DFT results

Crystal & Symmetry & Case & Method & Remark & Result & lab value \\
\hline
W3Ta2 & R-3m & - & GGA-PBEsol & - & volume 16.4 Å³/atom & - \\
Pt2Si & I4/mmm & +1% biaxial strain in the (001) plane & GGA-PBEsol & - & strain normal to the (001) plane -1.204 % & - \\
strontium digallide (SrGa2) & P6/mmm & - & r²SCAN & - & lattice constant a 4.317 Å; lattice constant c 4.775 Å; density 4.892 g/cm³; mean distance to the nearest neighbour 2.812 Å & a = 4.348, c = 4.736 Å (Guinier powder XRD) \\
AlB2-type lutetium diboride & P6/mmm & - & r²SCAN & - & elastic constant C33 364.5 GPa; elastic constant C44 185.7 GPa; Drude plasma energy (mean over directions) 5.844 eV; Drude plasma energy (in the basal plane) 5.927 eV; Drude plasma energy (along c) 5.674 eV; resistivity times mean free path, ρλ (mean over directions) 10.92 10⁻¹⁶ Ω m² & - \\
ordered AlP0.5Sb0.5 & P3m1 & -1.5% biaxial strain parallel to (0001) & GGA-PBEsol & - & hole mass (harmonic mean over directions) 0.263 m_e; energy relative to the unstrained cell 5.139 meV/atom; mean in-plane stress, positive in tension -2.243 GPa & - \\
alpha-elemental tin & Fd-3m & -1% biaxial strain parallel to (001) & DFT-LDA & - & density of states within about 0.2 eV of the Fermi level 0.050 states/eV per atom; energy relative to the unstrained cell 1.425 meV/atom; mean in-plane stress, positive in tension -0.693 GPa & - \\
wurtzite carborundum & - & +3% biaxial strain parallel to (0001) & GGA-PBEsol & - & lattice constant a 3.168 Å; lattice constant c 5.019 Å; density 3.052 g/cm³; mean distance to the nearest neighbour 1.904 Å; shortest distance from Si to its first shell of neighbours 1.904 Å; longest distance from Si to its first shell of neighbours 1.927 Å & unstrained SiC (2H (wurtzite), P63mc): a = 3.08, c = 5.05 Å; unstrained SiC (2H wurtzite, P63mc): density 3.2 g/cm³ (single crystal, X-ray density, X-ray diffraction) \\
TiP-type ZrAs & P63/mmc & +1% biaxial strain in the (0001) plane & DFT-LDA & - & density of states within about 0.2 eV of the Fermi level 0.321 states/eV per atom & - \\
zincblende zinc monoxide & - & - & r²SCAN & - & mean electron mass 0.18 m_e & ZnO (phase not stated): electron mass 0.24 m_e (single crystal, bare mass, above LO phonon frequency, Faraday effect) \\
PtCuAl2 & P4/mmm & - & GGA-PBEsol & without LO-TO splitting & top optical phonon 321 cm-1 & - \\
TiMoSi & I41md & - & PET-OMat-S (machine-learned potential) & - & energy of formation 0.17 eV/atom & - \\
ScAuSn & P63/mmc & lattice fixed to that of LiAuSn & DFT-LDA & - & density of states within about 0.2 eV of the Fermi level 0.812 states/eV per atom & - \\